When a (100)-oriented surface of CuAsTe (Pnma) is calculated with r2SCAN, the r2SCAN E_ads(CO2, molecular) is -0.13 eV. When Tb4Pt3Zn (Pmm2) is calculated with r2SCAN (remark: 4f levels left out), the theoretical band-gap energy is 0.00 eV. We ran r²SCAN+rVV10 on Cs15TlTa8I48 (Cm) and found that its magnetic moment per atom is 0.11 μB/atom. We ran r2SCAN on the (21-34) surface of In3GaO6 (R-3) and found that its surface energy is 1.31 J/m2. When a (100)-oriented surface of NaZnAs (P4/nmm) (against: CdTe) is calculated with HSE06, as a correction to r²SCAN+rVV10, the IP (HSE06) is 4.09 eV and the electron affinity χ calculated with HSE06 is 2.78 eV. We ran evGW0 from r²SCAN on GeSb4S7 (P-3m1) and found that its lowest direct quasiparticle bandgap at the evGW₀ level is 0.68 eV. We ran BEEF-vdW, on RPBE's structures on a (001)-oriented surface of orthorhombic Cu3Ge and found that its BEEF-vdW sulfur adsorption energy E_ads is -0.91 eV. When double perovskite Pb2MgTeO6 (Fm-3m) is calculated with r2SCAN, the shear modulus is 72 GPa and the elastic modulus (E) is 183 GPa. We ran r²SCAN+U on Cs2MnO4 (Pnma) and found that its mean atomic volume is 21.1 Å^3/atom. When it is measured, the volume is 20.99 Å³/atom (diffraction). We ran r2SCAN on FeScO3 (Pnma) and found that its site magnetic moment (max.) is 3.77 μ_B, its saturation magnetisation μ_0M_s is 0.00 T and its lowest energy among non-FM spin configurations, referenced to FM is -269 meV per magnetic atom. Experimentally, FeScO3 (R3c) has an ordered moment of 3.71 μB (for Fe, roughly, at 5 K). We ran r²SCANh on Mg15CdZn16S32 (I-4m2) and found that its theoretical band-gap energy is 3.77 eV. We ran RPBE on the (001) surface of Sr2Rh5B4 (Fmmm) (slab: large) and found that its RPBE adsorption energy of H is -0.81 eV, its RPBE adsorption energy of S is -2.27 eV and its hydrogen adsorption energy minus sulfur adsorption energy calculated with the RPBE functional is 1.46 eV. When Ca8Mo15O29(TeO3) (P1) is calculated with r²SCAN+U, the ρ_calc is 5.19 g/cc and the decomposition energy ΔEd (compound minus competing phases) is 93 meV per atom. We ran r²SCAN+rVV10 on Er2Sn2O7 (Fd-3m) and found that its mean atomic volume is 12.4 Å^3/atom. We ran r2SCAN on Ti4RhAg (P4/mmm) and found that its ρ_calc is 6.85 g/cc, its decomposition energy ΔEd (compound minus competing phases) is 13 meV per atom, its cohesive energy (E_coh) is 4.84 eV atom⁻¹ and its DOS(EF) is 0.54 per eV per atom. When LiFeSi4O10 (P2/c) is calculated with r²SCAN+U, the heat of formation is -2.82 eV atom⁻¹. When the (110) surface of Na3Ga3Te2O12 (Ia-3d) is calculated with r2SCAN, the surface energy is 1.48 J/m2. When CuMgO2 (C2/m) is calculated with r²SCAN+rVV10, the heat of formation is -1.87 eV atom⁻¹. We ran r2SCAN on Zn2FeCr3O8 (R-3m) and found that its magnetic moment per atom is 0.00 μB/atom. We ran r2SCAN on a (11-23)-oriented surface of Pd3Se2 (R32) and found that its surface energy is 0.66 J/m2. When Sc5PS4 (Immm) is calculated with r2SCAN, the mean atomic volume is 17.9 Å^3/atom. When TlAuBr4 (C2/c) is calculated with r²SCAN+rVV10, the magnetic moment per atom is 0.00 μB/atom. When Mg3MoO6 (R3) is calculated with r²SCANh, the heat of formation is -2.63 eV atom⁻¹. When tetragonal Cu2CdGeSe4 is calculated with derived from HSE06, and from the study of doping limits (r²SCAN+rVV10, against HSE06's band edges), the energy span from the hole-doping limit to the electron-doping limit is 0.60 eV.